Task: estimate the DFT (PBE) result for SrZrF6 (#225).
Answer: E_form -3.86 eV/atom

Q: What does DFT (PBE) give for B2 LuIr?
A: The E_form is -0.89 eV/atom.
Measurements on it find a formation enthalpy of -171 kJ/mol (298 K, high temperature calorimetry).

Task: estimate the r²SCAN+rVV10 result for rock-salt ThAs.
Answer: E_form -1.60 eV/atom

Q: What does DFT (PBE) give for KBeAlF6 (F-43m)?
A: The E_form is -3.10 eV/atom.

Q: What does r²SCAN+rVV10 give for KLi2Be3P3 (#11)?
A: The E_form is -0.61 eV/atom.

Q: What does r²SCAN+rVV10 give for Cs2RbScCl6 (P21/c)?
A: The E_form is -2.47 eV/atom.

Task: estimate the r2SCAN meta-GGA result for Ba2LaTaO6 (#12).
Answer: E_form -3.38 eV/atom

Q: What does r2SCAN meta-GGA give for Re3PN (Cmcm)?
A: The E_form is 0.21 eV/atom.

Q: What does DFT (PBEsol) give for TlCuMgSe2 (#119)?
A: The E_form is -0.59 eV/atom.

Q: What does HSE06 hybrid DFT give for CsSO3F (#160)?
A: The E_form is -1.90 eV/atom.

Q: What does DFT (PBE) give for LaNi3Al5 (#99)?
A: The E_form is -0.57 eV/atom.

Q: What does r2SCAN meta-GGA give for IrVF6 (#225)?
A: The E_form is -2.32 eV/atom.

Task: estimate the r2SCAN meta-GGA result for Au2In3Sb (#122).
Answer: E_form 0.00 eV/atom

Task: estimate the r²SCAN+D4 result for Lu2SbO3Br3 (C2/m).
Answer: E_form -2.48 eV/atom

Q: What does r²SCAN+U+rVV10 give for Na3Mn5Si8O24 (#12)?
A: The E_form is -2.71 eV/atom.

Q: What does r²SCAN+rVV10 give for RbP2N3S (#4)?
A: The E_form is -0.79 eV/atom.

Q: What does r²SCAN+rVV10 give for Na2HfSb2 (#164) (spin-restricted)?
A: The E_form is -0.47 eV/atom.

Task: estimate the DFT (PBE) result for cotunnite-type CaH2.
Answer: E_form -0.56 eV/atom
In the lab, CaH2 (Pnma) shows a formation enthalpy of -181.5 kJ/mol (orthorhombic).

Q: What does r²SCAN+rVV10 give for TlPrI6 (P2/m)?
A: The E_form is -0.96 eV/atom.

Q: What does DFT (PBE) give for CsAgZrTe3 (#63)?
A: The E_form is -0.79 eV/atom.

Q: What does r2SCAN meta-GGA give for Ti2Cu3 (#129)?
A: The E_form is -0.14 eV/atom.
Measurements on Ti2Cu3 (P4/nmm) find a formation enthalpy of -46.8 kJ/mol (calorimetry).

Q: What does r²SCAN+D4 give for P3O4F5 (Cm)?
A: The E_form is -2.39 eV/atom.

Q: What does r2SCAN meta-GGA give for La4ZnAl3 (#38)?
A: The E_form is -0.36 eV/atom.

Q: What does r²SCAN+rVV10 give for Cs2MnAt4 (I-42m)?
A: The E_form is -1.14 eV/atom.